DFT results

compound	symmetry	system	theory	volume [Å³ per atom]	experiment
α-As	-	-	DFT (PBE)	22.5	volume 21.52 Å³/atom (299 K, diffraction)
Ga5AlP3As3	Pm	+3.6% biaxial strain in the (010) plane	GFN1-xTB (tight binding)	24.1	-
PbSiGe2	R3m	+2.4% uniaxial strain along [0001]	DFT (PBEsol)	26.6	-
GeSb2Te4	I-4m2	-	MACE-MPA-0 (machine-learned potential)	32.1	-